Calculated properties

[HSE06] HfSi₂ (Cmcm), at the lattice parameters of NbSi₂: calculated band gap = 0.00 eV; vs expt.: unstrained HfSi2 (Cmcm): band gap = 0 eV (metallic, no gap)
[HSEsol] Ru3ZnAl4 (Pmmm): calculated band gap = 0.00 eV
[HSE06] KLiCdO₂ (P3m1): calculated band gap = 2.73 eV
[HSE06] Cd₄Zn₄S₇Se (P3m1): calculated band gap = 1.77 eV
[rVV10] Ag₂Ga₂SSe₃ (R3m), at the lattice parameters of In₂Ga₂SSe₃: calculated band gap = 0.00 eV
[r²SCAN+rVV10] CoPdO₂ (R-3m), at the lattice parameters of RhPdO₂: calculated band gap = 0.00 eV; vs expt.: unstrained CoPdO2 (R-3m): band gap = 0 eV (a metal, no gap)
[HSE06] VGa (Cmcm), +1.5% biaxial strain parallel to (001): calculated band gap = 0.00 eV; vs expt.: unstrained VGa (phase not stated): band gap = 0 eV (a metal, no gap)
[HSE06] ordered Cd₀.₂₅Zn₀.₇₅O (P-43m): calculated band gap = 1.91 eV; vs expt.: Cd0.25Zn0.75O (alloy, P63mc): band gap = 2.46 eV (film, near-band-edge luminescence)
[r²SCAN+D3(BJ)-ATM+SOC] ZrTe₂ (R-3m), under 1.5 GPa pressure: calculated band gap = 0.00 eV
[WC] Ba₄As (Pm-3m): calculated band gap = 0.00 eV
[rVV10] LaSbS₂F₂ (Pmn2₁): calculated band gap = 1.81 eV
[r2SCAN] ScZrNi₂ (Amm2): calculated band gap = 0.00 eV
[PBEsol] ordered Ti₀.₅Zr₀.₅ (Pmma): calculated band gap = 0.00 eV
[HSE12] MgBiSbF₁₂ (P1), (001) biaxial strain, ε∥ = +3%, ε⊥ = 0: calculated band gap = 5.62 eV
[r2SCAN] TaNbCu₃Ag₃ (P4mm): calculated band gap = 0.00 eV
[rVV10] VPb2I6 (C2/m): calculated band gap = 1.05 eV